Ba3Pu2O7 (Cmc2_1) by hybrid DFT (HSE06) => theoretical energy band gap 2.89 eV
NiPa2O6 (P321) by r2SCAN+U => modulus of rigidity 51 GPa, modulus of elasticity in tension 135 GPa
BaLa7Sb6 (P21) by r2SCAN+rVV10 => density 6.55 g/cm3, E_hull (compound itself excluded from the hull) 28 meV atom⁻¹, atomisation energy per atom 4.79 eV/atom, density of states at the Fermi energy 0.97 per eV per atom
Ag3SiO4 (R3c) by hybrid DFT (HSE06) => magnetization M 0.12 μB/atom
CuMg3AlTe5 (C222) by r2SCAN+rVV10 => magnetization M 0.00 μB/atom
Sb2O5 (C2/c) by the study of doping limits (r2SCAN, against HSE06's band edges) => Fermi-level limit for hole doping, measured upward from the top of the valence band 1.28 eV, n-type doping limit below the CBM -2.20 eV
Te2Se (P6_3mc) by r2SCAN+rVV10 => density 6.05 g/cm3, E_hull (compound itself excluded from the hull) 54 meV atom⁻¹, atomisation energy per atom 2.51 eV/atom
Ti6GaC5Sb (P3m1) by DFT (r2SCAN) => magnetization M 0.00 μB/atom
Mg3N6Te2 (R-3) by r2SCAN+rVV10 => density 5.37 g/cm3, E_hull (compound itself excluded from the hull) 494 meV atom⁻¹, atomisation energy per atom 3.62 eV/atom
(0 1 0)-oriented Cd11Zn4AlPTe15 surface (Cm) by DFT (r2SCAN) => surface energy per unit area 0.49 J/m²
Cu2CdTiS4 (I-4) by DFT (r2SCAN) => mean atomic volume 20.1 Å^3/atom
KGe5P7 (P2/m) by r2SCAN+rVV10 => heat of formation -0.11 eV/atom
La2HfSi2O8F2 (P-1) by PBE0 => heat of formation -3.51 eV/atom
Ni11Fe2O14 (P-1), (12-2) surface by r2SCAN+U => surface energy per unit area 1.10 J/m²
Sr4NiFeGe2O12 (P4/mmm) by DFT (r2SCAN) => density 6.06 g/cm3, E_hull (compound itself excluded from the hull) 83 meV atom⁻¹, atomisation energy per atom 5.15 eV/atom, density of states at the Fermi energy 0.12 per eV per atom
gadolinium titanate (Fd-3m) by hybrid DFT (HSE06) => magnetization M 0.00 μB/atom
RbCuZrS3 (P2_1/m) by DFT (r2SCAN) => density 3.93 g/cm3, E_hull (compound itself excluded from the hull) 15 meV atom⁻¹, atomisation energy per atom 4.68 eV/atom
Sr10V6O25 (P-6) by hybrid DFT (HSE06) => theoretical energy band gap 3.55 eV
barium ruthenate (R-3m) by DFT (r2SCAN) => maximum local moment m_max 0.86 μB, μ_0M 0.00 T, energy by which FM order is favored over the best competing order -5 meV per magnetic atom; vs observed: BaRuO3 (3C cubic perovskite, Pm-3m): saturation moment per atom 0.16 μB
zinc-blende ZnS, neutral vacant zinc site by r2SCAN+rVV10 => vacancy-induced change in total magnetic moment 1.26 μB
Tl2TiF6 (P6_3mc) by DFT (r2SCAN) => modulus of rigidity 9 GPa, modulus of elasticity in tension 25 GPa
La7Se10 (I-4) by DFT (r2SCAN) => magnetization M 0.00 μB/atom
Mg4In15Bi (P4/mmm) by r2SCAN+rVV10 => mean atomic volume 24.6 Å^3/atom
(10-11)-oriented Ca7BeZn16Sb16 surface (P3m1) by DFT (r2SCAN) => surface energy per unit area 0.32 J/m²